First-principles data

crystal  space group  system  theory  remark  result  experiment
In4AlGaSe3S3  Cm  -2% biaxial strain in the (001) plane  SevenNet-l3i5+D3(BJ) (machine-learned potential)  doubtful: it relaxed to a cell whose proportions differ from the given one's by over 8%  volume per atom 22.3 A^3/atom  -
LuTaO4  P-4m2  -  WC  -  volume per atom 11.0 A^3/atom  LuTaO4 (P2/c): volume = 11.92 Å³/atom (diffraction)
TaSiC2  R3m, #160  -  PET-OMAD-S (machine-learned potential)  -  bulk modulus 205 GPa  -
Fe3PdNi2  C2/m, #12  (001) biaxial strain, ε = -1%  EAM (force field)  -  strain energy 1.964 meV/atom; avg. in-plane stress (+ = tension) -2.654 GPa  -
Lu2Si2O7  C2/m, #12  (001) biaxial strain, ε = +1%  SevenNet-l3i5 (machine-learned potential)  -  strain energy 1.726 meV/atom; avg. in-plane stress (+ = tension) 2.148 GPa  -
WMoS2Se2  Pm, #6  (001) biaxial strain, ε = +3%  r²SCAN+D3(BJ)  -  largest Mo–ligand distance in the first coordination shell 2.557 Å; perpendicular strain ε⊥ along the (001) normal -1.157 %  -
MgRh6P4  P-6m2, #187  (0001) biaxial strain, ε = +1%  PBEsol  -  volume per atom 13.6 A^3/atom  unstrained MgRh6P4 (P-6m2): volume = 13.69 Å³/atom (diffraction)
Ti2InC MAX phase  -  under 12 GPa  PBEsol  -  relative volume variation -7.026 %  -
CsLu2CAs  P4mm, #99  -  PBE  -  computed smallest valence-to-conduction band gap at the same k-point 0.813 eV  -
Hg2STe  R-3m, #166  -  LDA  -  ΔEf -0.22 eV per atom  -
SmGd  P63/mmc, #194  -  LDA  -  average DOS within approximately ±0.2 eV of the Fermi level 2.723 states/eV per atom; spin polarization P close to the Fermi level 57.76 %; maximum atom-resolved spin moment 7.925 μB  -
GaAlN2  P3m1, #156  +3% biaxial (0001) strain at constant perpendicular cell length  PBEsol  -  ε(0) 10.4  -
CdAs  Pbca, #61  (001) biaxial strain, ε = -0.8%  PBEsol  -  strain energy 1.151 meV/atom; avg. in-plane stress (+ = tension) -0.845 GPa  -
marcasite-type RuAs2  -  uniaxial [010] strain of +1.5%, laterally clamped  PBE+SOC  -  electron effective mass 0.84 mₑ  -
WMoO6  -  freestanding sheet  HSE06  doubtful  IP 9.24 eV  -
anatase-type ZrO2  I41/amd, #141  -  rSCAN  -  computed smallest valence-to-conduction band gap at the same k-point 4.720 eV  ZrO2 (monoclinic, P21/c): smallest direct gap = 5.3 eV (electron energy loss spectroscopy)
Th2ZnN3  Immm, #71  -  PBEsol  -  volume per atom 14.6 A^3/atom  -
Ge3C  P3m1, #156  -  PET-OMAD-S (machine-learned potential)  -  volume per atom 16.8 A^3/atom  -
Mn4Co4CN  P4/mmm, #123  under 1.5 GPa  PBEsol  -  lattice constant a 3.677 Å; unit-cell edge length c 7.523 Å; theoretical density 7.863 g/cm3; mean nearest-neighbor separation 1.995 Å; minimum first-shell coordination distance d_min of Co 1.838 Å; largest Co–ligand distance in the first coordination shell 2.647 Å  -
Sc2GeSiO7  C2/m  C2/m order with 100% unlike pairs  SevenNet-0+D3(BJ) (machine-learned potential)  -  volume per atom 12.1 A^3/atom  -
Cd2Zn3S3Se2  R3m, #160  -  PET-MAD-S 1.6 (machine-learned potential)  -  lowest optical phonon frequency at Γ (imaginary shown as negative) 29.58 cm⁻¹  -
Mg2GeO2Se2  Cm, #8  same cell size and shape as Mg2GeO2S2  PBEsol  doubtful: the gap is so narrow that the bands may be crossed or inverted  computed bandgap 0.10 eV  -
Li2BiNbO6  R-3, #148  -  LDA  doubtful: it includes the strain energy of another functional's geometry  ΔEf -2.18 eV per atom  -
TiW2Al  Fm-3m, #225  -  PBE  -  average DOS within approximately ±0.2 eV of the Fermi level 1.532 states/eV per atom; ⟨vF⟩ 2.691 10⁵ m/s  -
Zr2HfO6  P-3m1, #164  -  r2SCAN  -  hole eff. mass (directional harmonic avg.) 0.711 mₑ  -
InGaAl3As5  R3m, #160  (0001) biaxial strain, ε = -0.75%  PBE  -  volume per atom 24.4 A^3/atom  -
cubic Rb2KFeF6  -  -  TASK  -  magnetization M 0.50 μB/atom  -
BiRuO3  R3m, #160  -  MACE-MPA-0 (machine-learned potential)  without LO-TO splitting  highest phonon wavenumber at q = 0 (without LO–TO splitting) 552 cm⁻¹  -
Sn2BiTaO6  P4/mmm  -  PBE  -  average DOS within approximately ±0.2 eV of the Fermi level 0.243 states/eV per atom  -
Ta2W3VC6  Cm, #8  -  PET-MAD-S 1.6 (machine-learned potential)  -  volume per atom 10.6 A^3/atom  -
LuIn3  Pm-3m  -  PET-OMAD-S (machine-learned potential)  -  ΔEf -0.37 eV per atom  -
Cd2STe  P-4m2  +1.5% biaxial strain in the (110) plane, other dimensions held  Stillinger-Weber (force field)  -  strain energy 4.592 meV/atom; avg. in-plane stress (+ = tension) 1.643 GPa  -